{"formula": "HfO2 (hafnium dioxide)", "sg": "P42/nmc", "xc": "DFT-PBEsol", "second-order elastic constant C33 [GPa]": 341.4, "second-order elastic constant C44 [GPa]": 30.20, "Poisson's ratio (Voigt–Reuss–Hill average)": 0.333, "experiment": "HfO2 (phase not stated): Poisson's ratio 0.25 (bulk value)"}
{"formula": "AsAu3Se4", "sg": "I-42m", "xc": "DFT-PBE", "N(E) within ~0.2 eV of E_F [states/eV per atom]": 0.507}
{"formula": "BiSbS3", "sg": "R3m", "xc": "PBE+D3", "E_form [eV per atom]": -0.35}
{"formula": "PbH2 (lead dihydride)", "sg": "P42/mnm", "case": "pressurized to 16 GPa", "xc": "DFT (LDA)", "N(E) within ~0.2 eV of E_F [states/eV per atom]": 0.131}
{"formula": "Pt3Sn2Zn3", "sg": "Pmm2", "case": "-2.4% strain along [100], no Poisson relaxation", "xc": "DFT-PBEsol", "N(E) within ~0.2 eV of E_F [states/eV per atom]": 0.331, "strain-induced change in total energy [meV per atom]": 6.813, "σ (uniaxial, tension positive) [GPa]": -5.317}
{"formula": "ordered Ta0.5Nb0.5WS2Se2", "sg": "P-6m2", "case": "+1.6% (0001) biaxial strain", "xc": "PBE+D3(BJ)", "remark": "without LO-TO splitting", "maximum zone-center phonon frequency (no LO-TO splitting) [cm-1]": 387}
{"formula": "MgO12PbSb4", "sg": "P-31m", "xc": "SevenNet-l3i5 (machine-learned potential)", "second-order elastic constant C44 [GPa]": 38.69}
{"formula": "ordered Sc0.5Al0.5N", "sg": "R-3m", "xc": "TPSS", "frequency of the lowest Γ-point optical mode (negative values denote imaginary frequencies) [cm-1]": 218.5}
{"formula": "Al2Mg3Pd3", "sg": "Pmm2", "case": "using the Pd3Cd3Al2 cell parameters", "xc": "DFT-PBE", "N(E) within ~0.2 eV of E_F [states/eV per atom]": 0.359}
{"formula": "N6TiZr5", "sg": "Pmmm", "xc": "rSCAN", "remark": "doubtful: it includes the strain energy of another functional's geometry", "E_form [eV per atom]": -1.97}
{"formula": "β-tellurium trioxide", "xc": "DFT-PBE", "remark": "without LO-TO splitting", "maximum zone-center phonon frequency (no LO-TO splitting) [cm-1]": 764}
{"formula": "GeO6Si2", "sg": "C2/c", "xc": "B3LYP", "theoretical VBM–CBM gap [eV]": 5.99}
{"formula": "Se4SnTi", "sg": "P2/m", "xc": "DFT-r2SCAN", "remark": "doubtful: it includes the strain energy of another functional's geometry", "E_form [eV per atom]": -0.79}
{"formula": "K2Na2GeSe4", "sg": "Fddd", "xc": "SevenNet-l3i5+D3(BJ) (machine-learned potential)", "remark": "without LO-TO splitting", "maximum zone-center phonon frequency (no LO-TO splitting) [cm-1]": 276}
{"formula": "In2AlSb3", "sg": "I-4m2", "xc": "DFT-PBEsol", "volume per atom [Å^3/atom]": 32.7}
{"formula": "NiSi", "sg": "Cmmm", "case": "on the lattice of TiSi", "xc": "DFT-PBEsol", "net spin moment [μB/atom]": 0.00}
{"formula": "As3Mg2Sn2", "sg": "R3m", "case": "-1% (10-10) biaxial strain", "xc": "DFT-PBEsol", "N(E) within ~0.2 eV of E_F [states/eV per atom]": 0.314}
{"formula": "H2Hf2Pd", "sg": "I4/mmm", "xc": "DFT-PBE", "N(E) within ~0.2 eV of E_F [states/eV per atom]": 0.677}
{"formula": "ReSe4V", "sg": "P-6m2", "xc": "revPBE", "N(E) within ~0.2 eV of E_F [states/eV per atom]": 0.853, "spin polarization ratio near the Fermi energy [%]": -15.45, "maximum site-projected spin moment [Bohr magnetons]": 0.341}
{"formula": "Al2FeMnSn2", "sg": "P-4m2", "case": "-3.6% (001) biaxial strain", "xc": "r²SCAN+rVV10", "net spin moment [μB/atom]": 0.77}
{"formula": "Pb3Se2Te", "sg": "C2/c", "case": "-2.4% biaxial strain in the (100) plane", "xc": "MACE-MPA-0 (machine-learned potential)", "strain-induced change in total energy [meV per atom]": 6.512, "mean in-plane stress (negative in compression) [GPa]": -1.370}
{"formula": "cubic perovskite lead titanium oxide", "case": "Pm-3m starting model", "xc": "MACE-MPA-0 (machine-learned potential)", "volume per atom [Å^3/atom]": 12.6, "experiment": "PbTiO3 (P4mm): volume 12.63 Å³/atom (diffraction)"}
{"formula": "Co3Ni2Si10", "sg": "R-3m", "case": "-1% uniaxial strain along [1-100]", "xc": "r²SCAN+rVV10", "N(E) within ~0.4 eV of E_F [states/eV per atom]": 0.210}
{"formula": "HfSeTe", "sg": "P-3m1", "xc": "PBE+D3(BJ)", "volume per atom [Å^3/atom]": 26.6}
{"formula": "CIn2OTi4", "sg": "P-3m1", "xc": "MACE-MPA-0 (machine-learned potential)", "volume per atom [Å^3/atom]": 14.9}
{"formula": "InAlS3", "sg": "P63/mmc", "xc": "DFT-PBE", "E_form [eV per atom]": -0.71}
{"formula": "Ga4N6ScY", "sg": "Cm", "case": "-2.4% (001) biaxial strain", "xc": "DFT-PBE", "hole effective mass m_h* harmonically averaged over directions [m₀]": 1.380, "strain-induced change in total energy [meV per atom]": 13.88, "mean in-plane stress (negative in compression) [GPa]": -6.920}
{"formula": "BeS2Zn", "sg": "P3m1", "xc": "DFT-PBEsol", "hole effective mass m_h* harmonically averaged over directions [m₀]": 0.547}
{"formula": "ordered In0.5Ga0.5S0.125Se0.875", "sg": "Pm", "case": "uniaxial strain ∥ [010]: +2.4%", "xc": "PBE+D3(BJ)", "volume per atom [Å^3/atom]": 26.8}
{"formula": "Co2MoTa", "sg": "Cmmm", "xc": "AM05", "E_form [eV per atom]": -0.06}
{"formula": "Bi2MnSr", "sg": "I-4m2", "case": "uniaxial strain ∥ [110]: +0.75%", "xc": "B3LYP", "maximum site-projected spin moment [Bohr magnetons]": 4.152, "experiment": "unstrained Bi2MnSr (I4/mmm): ordered moment 3.75 μB (single crystal, for Mn, 10 K, single-crystal neutron diffraction)"}
{"formula": "Ag2BeSiO4", "sg": "Pc", "xc": "MACE-MPA-0 (machine-learned potential)", "volume per atom [Å^3/atom]": 11.6}